First-principles data

Crystal  Symmetry  Method  K_0 [GPa]  experiment
RbIn4As4  P-3m1  r²SCAN  42  -
monoclinic CuAg2O4  Pc  r²SCAN+U  85  -
orthorhombic Cs2Te3  Cmc21  r²SCAN+rVV10  14  -
RhGe  Pnma  r²SCAN  169  -
trigonal ZrBeTe  P-3m1  r²SCAN  43  -
monoclinic Ni3Zn10O16  C2/m  r²SCAN  157  -
zinc blende MnTe  -  r²SCAN+rVV10  42  MnTe (F-43m): bulk modulus = 37 GPa (film, from Brillouin-scattering elastic constants)
rhombohedral Pt2Te3  R-3m  r²SCAN+rVV10  64  -
trigonal PbIn2  P-3m1  PBEsol  45  -
orthorhombic AlMg2Y2LiB12  Pmc21  r²SCAN  167  -
tetragonal Mg3Sr3Li7O3F13  P4/nmm  r²SCAN  84  -
orthorhombic SnCdCuK2Cs2As  Pmma  r²SCAN  15  -
tetragonal Ga2InNi3  P4/mmm  PBEsol  157  -
In4PH4I5  P2  r²SCAN+rVV10  13  -
orthorhombic Cu2Na4O3  Cmcm  r²SCAN+U  60  -
orthorhombic Ni6Dy3CaP6O2  Pmma  r²SCAN  91  -
TlTiVO5  Pna21  r²SCAN+U  57  -
NaCl-type HgSe  -  r²SCAN  67  HgSe (zincblende, F-43m): bulk modulus = 50 GPa
HfTi2TaN4  I4/mmm  r²SCAN  305  -
monoclinic CoPbSiO4  P21  r²SCAN+U  58  -
trigonal CaSiTeO6  P-31c  r²SCAN  130  -
tetragonal Y4As3Se  I4/mmm  r²SCAN  83  -
orthorhombic GaZn2PS2  Cmc21  r²SCAN  78  -
orthorhombic AlGaK2O4  Pbca  r²SCAN  66  -
cubic Fe5Ta4Sb4  P-43m  r²SCAN  189  -
cubic InI  Fm-3m  r²SCAN  16  -
tetragonal TaBa2O4  I4/mmm  r²SCAN  124  -
tetragonal MgLi5N4  P4/m  r²SCAN  80  -
Ag2MgSiTe4  I-4  r²SCAN  43  -
cubic Al2PtZr3N  Fd-3m  PBEsol  179  -
tetragonal MoV2Si  P42/mmc  r²SCAN  228  -
rhombohedral AlSiS  R-3m  r²SCAN+rVV10  43  -